First-principles data

Formula, Space group, System, Theory, Remark, Result, observed
Nb2C (11-20) surface, P-3m1, 4.7 Å film, GGA-PBE, -, work function 3.4 eV, -
Cs2SiF6 (110) surface, Fm-3m, 12.5 Å film, r²SCAN, -, calculated band gap 7.5 eV, -
In2GaAl2As5 (11-20) surface, R3m, 8.3 Å film, GGA-PBEsol, -, electron affinity 4.1 eV, -
SiP, -, freestanding sheet, PBE+D4, -, calculated widest gap near the Fermi level 1.866 eV; calculated gap between filled and empty levels 1.866 eV, -
TaNbO5 (010) surface, Cm, 5.8 Å film, GGA-PBEsol, -, surface energy 0.7 J/m2, -
GaAlP2, P3m1, "Sn-on-P substitution (next to 3 Al and 1 Ga), 1 in 18", SevenNet-l3i5 (machine-learned potential), -, substitution energy 2.1 eV, -
LiGaO2, Pna21, -, HSE06, -, calculated band gap 5.0 eV, band gap 5.2 eV
TaNbP2O10, P4mm, "neutral O vacancy (site 3 of 4), 28-atom cell", GGA-PBE, -, net spin moment of the cell 2 μB, -
HfTiO4 (001) surface, P2_1/c, 5.2 Å film, GGA-PBE, -, electron affinity 3.8 eV, -
Ta2Si, I4/mcm, -, GGA-PBEsol, -, density of states within about 0.2 eV of the Fermi level 0.553 states/eV per atom, -
Pd2Se3S, P21, "I substituting for S, 1 in 4", rev-vdW-DF2, -, substitution energy 0.7 eV, -
Ca2Sb, I4/mmm, -, GGA-PBEsol, -, lattice constant a 4.705 Å; lattice constant c 16.56 Å; density 3.657 g/cm³; mean distance to the nearest neighbour 3.171 Å; shortest distance between two atoms 3.131 Å, "a = 4.69, c = 16.39 Å (tetragonal); Ca2Sb (I4mm): density 3.65 g/cm³ (single crystal)"
CaZnO2, R-3m, -, GGA-PBEsol, -, volume 11 Å³/atom, -
FeB-type TiSi, -, "Ni-on-Ti substitution, 1 in 16", GGA-PBE, -, lattice constant a 6.512 Å; lattice constant b 3.644 Å; lattice constant c 4.990 Å; mean distance from the doped site to its 7 nearest neighbours 2.569 Å; change in volume per atom -0.730 %, -
MoWO6, P4mm, -, PET-OMat-S (machine-learned potential), doubtful: the cell and its end members may not have kept one structure, energy of mixing from WO3 and MoO3 in the P4/nmm structure 8.453 meV/atom, -
GaAl5AsP5, Cm, -, r²SCAN, -, calculated band gap 0.0 eV, -
ZrTiSi2, Pmc2_1, -, PET-OMat-S (machine-learned potential), -, bulk modulus 140 GPa, -
Ti2N2O (010) surface, Cmc2_1, 6.0 Å film, GGA-PBEsol, -, surface energy 1.4 J/m2, -
Cd2SeTe (11-20) surface, P3m1, 6.8 Å film, RPBE, -, electron affinity 3.8 eV, -
Si3GeSn2, Imm2, -, GGA-PBE, -, transverse speed of sound in a polycrystal 3.145 km/s; elastic Debye temperature 349.7 K, -
CrO3, Ama2, "Mo substituting for Cr, 1 in 8", r2SCAN0, -, calculated widest gap near the Fermi level 4.244 eV; calculated gap between filled and empty levels 4.244 eV, undoped CrO3 (Ama2): optical gap 2.0 eV (crystalline)
silver subfluoride (Ag2F), -, -, revPBE+D3(BJ), -, calculated band gap 0.0 eV, "band gap 0 eV (a metal, no gap)"
YLuTa2O8, P2, "Ti-on-Ta substitution (site 2 of 2), 1 in 4", GGA-PBE, doubtful: it includes the strain energy of another functional's geometry, substitution energy 2.3 eV, -
δ-TiH2, Fm-3m, "Sn-on-Ti substitution, 1 in 16", r²SCAN, -, lattice constant a 4.452 Å; mean distance from the doped site to its 8 nearest neighbours 2.579 Å; change in volume per atom 2.909 %, -
InGa2Al2Sb5, R3m, -, GGA-PBE, -, formation energy -0.1 eV/atom, -
marcasite-type RuAs2, Pnnm, "(100) surface, 13.7 Å film", GGA-PBE, -, work function 4.8 eV, -
MnCoF4, -, "(100) film, about 10 Å thick ({110} on the underlying tetragonal axes)", HSE03, not the ground state, electron affinity 3.8 eV, -
In6Ga2Se5S3, -, sheet, HSE03, -, calculated band gap 2.2 eV, -
LaCrO3, R-3c, "Ti-on-Cr substitution, 1 in 8", GGA-PBEsol, -, lattice constant a 5.495 Å; lattice constant c 13.14 Å; mean distance from the doped site to its 6 nearest neighbours 1.969 Å; change in volume per atom 0.770 %, -
Y2AlSi2, C2/m, under +1.5% of biaxial strain in the (001) plane, GGA-PBEsol, -, density of states within about 0.4 eV of the Fermi level 0.436 states/eV per atom, -
LaYO3, C2/m, -, LDA, -, shortest distance between two atoms 2.197 Å, -
ScInN2, P4/mmm, -, HSE06, -, calculated smallest direct gap 2.096 eV, -